Au3Ge in I4/mcm, at p = 9 GPa by LDA → density of electronic states g(E) within roughly 0.4 eV on either side of the Fermi level 0.368 states/eV per atom
C4Br4S3 in P-1 by HSE06+D3 → cell length a 8.137 Å, b 8.333 Å, lattice parameter c 9.155 Å, density 2.787 g/cm3, average nearest-neighbor distance 1.706 Å, shortest Br nearest-neighbour distance 1.848 Å
PtAg6 in R-3m, at p = 10 GPa by r2SCAN → density of electronic states g(E) within roughly 0.2 eV on either side of the Fermi level 0.245 states/eV per atom
V2Fe3Sn3 in Pmmm by SevenNet-0 (machine-learned potential) → Hill shear modulus 29.88 GPa, Young's modulus (Voigt–Reuss–Hill average) 83.07 GPa, Poisson's ratio (Hill) 0.390, polycrystalline longitudinal elastic wave velocity vl 4.419 km s⁻¹, polycrystalline transverse sound velocity 1.877 km s⁻¹, Debye temperature ΘD from the average sound velocity 254.4 K
Ag3HfF7 in Cm, +2.4% uniaxial strain along [100] by PBEsol → conduction-band effective mass 0.64 m_0
SnPb2TeO4Br2 in Amm2, (100) plane strained biaxially by +1.2% by PBEsol → direction-averaged hole mass mh (harmonic mean) 1.003 m_0, strain energy per atom 1.684 meV per atom, mean biaxial stress (tension positive) 1.114 GPa
MgSiO3 orthopyroxene by PBEsol → cell length a 5.186 Å, b 18.27 Å, lattice parameter c 8.829 Å, density 3.189 g/cm3, average nearest-neighbor distance 1.699 Å, shortest Si nearest-neighbour distance 1.597 Å [expt.: a = 5.181, b = 18.251, c = 8.814 Å (diffraction, on the paper's own axes), density = 3.2 g/cm³ (enstatite, 298 K)]
calcium ferrite-type CaAl2O4 in Pnma, -3% biaxial strain in the (001) plane by r²SCANh → computed energy gap 6.18 eV
RbLiSiF6 in P312 by r2SCAN → enthalpy of formation -3.39 eV/atom
HfZrVSe6 in R3 by rVV10 → average volume per atom 24.2 Å^3/atom
Na2PdBr6 in R-3 by r²SCAN+D3(BJ) → average volume per atom 27.1 Å^3/atom
Pb2CdSnS4 in R3m by HSE06 → average volume per atom 24.4 Å^3/atom